LDA predicts that VZrN₂ (space group No. 123) (P = 2.5 GPa) has a volume of 10.1 Å³/atom.
r2SCAN predicts that NiRuSi₂ (space group No. 4) has a volume of 12.0 Å³/atom.
LDA predicts that Zn₅Se₂Te₃ (space group No. 119) (under uniaxial strain of -3% in the [001] direction) has a volume of 25.3 Å³/atom.
Measurements on unstrained TiO2 (P42/mnm) find a volume of 10.41 Å³/atom (diffraction). MACE-MPA-0 (machine-learned potential) gives TiO₂ (space group No. 152) (under uniaxial strain of -0.8% in the [11̄00] direction) a volume of 19.7 Å³/atom.
PBE predicts that AlB3N2P2 (space group R3m) (at 6 GPa) has a volume of 9.8 Å³/atom.
PBEsol predicts that NiCoMo₂Si₂ (space group No. 166) (under uniaxial strain of -1.5% in the [112̄0] direction) has a volume of 14.2 Å³/atom.
When unstrained LaOCl (P4/nmm) is measured, the volume is 19.46 Å³/atom (diffraction). PET-OMAD-S (machine-learned potential) gives tetragonal LaOCl (space group No. 129) (biaxially strained by +3% in the (100) plane) a volume of 20.4 Å³/atom.
vdW-DF-cx predicts that Au₂Mn (space group No. 139) (biaxially strained by +1.6% in the (001) plane) has a volume of 16.4 Å³/atom.